{"formula": "Ni7Pt", "sg": "P-6m2", "xc": "r²SCAN", "remark": "doubtful: it includes the strain energy of another functional's geometry", "E_form [eV/atom]": 0.01}
{"formula": "Sr2Cu3O5", "sg": "Cmmm", "xc": "r²SCAN", "E_form [eV/atom]": -1.71}
{"formula": "Mo2Re2S3Te5", "sg": "P3m1", "case": "at 2 GPa", "xc": "HSE03", "magnetic moment [μB/atom]": 0.07}
{"formula": "B1 yttrium nitride", "case": "-1.5% biaxial strain parallel to (111)", "xc": "HSE", "computed bandgap [eV]": 1.00, "observed": "unstrained YN (Fm-3m): band gap = 1.5 eV"}
{"formula": "Nb3Bi4LiO14", "sg": "C2/c", "xc": "rev-vdW-DF2", "computed bandgap [eV]": 2.91, "observed": "band gap = 3.0 eV (UV-visible spectra)"}
{"formula": "Eu2AgAuAs2", "sg": "P-6m2", "xc": "r²SCAN", "magnetic moment [μB/atom]": 2.33}
{"formula": "RuSbP", "sg": "Pmn2_1", "xc": "GGA-PBEsol", "bulk elastic modulus [GPa]": 162}
{"formula": "Mn2LaGeSi", "sg": "I4mm", "case": "ferromagnetic (100) planes stacked antiferromagnetically", "xc": "GGA-PBEsol", "magnetic moment [μB/atom]": 0.00}
{"formula": "Ca3SiO", "sg": "Imma", "case": "-3% biaxial strain parallel to (010)", "xc": "GAM", "total energy per atom referenced to zero strain [meV atom⁻¹]": 18.07, "average in-plane normal stress (+ tensile, − compressive) [GPa]": -4.657}
{"formula": "ordered Hf0.75Ti0.25O2", "sg": "Pmmm", "case": "pressurized to 1.5 GPa", "xc": "rev-vdW-DF2", "volume per atom [A^3/atom]": 10.3}
{"formula": "ordered Ga0.5In0.5As0.75Sb0.25", "sg": "P3m1", "xc": "r²SCAN", "density [g/cc]": 5.466, "mean nearest-neighbor separation [Å]": 2.564, "cell parameter a [Å]": 4.236, "c [Å]": 13.99, "avg. NN distance at the In site (4 neighbors) [Å]": 2.627}
{"formula": "AlIn2YN4", "sg": "P4/mmm", "xc": "r²SCAN", "density [g/cc]": 6.732, "mean nearest-neighbor separation [Å]": 2.311, "cell parameter a [Å]": 4.621, "c [Å]": 4.638, "avg. NN distance at the Y site (6 neighbors) [Å]": 2.313}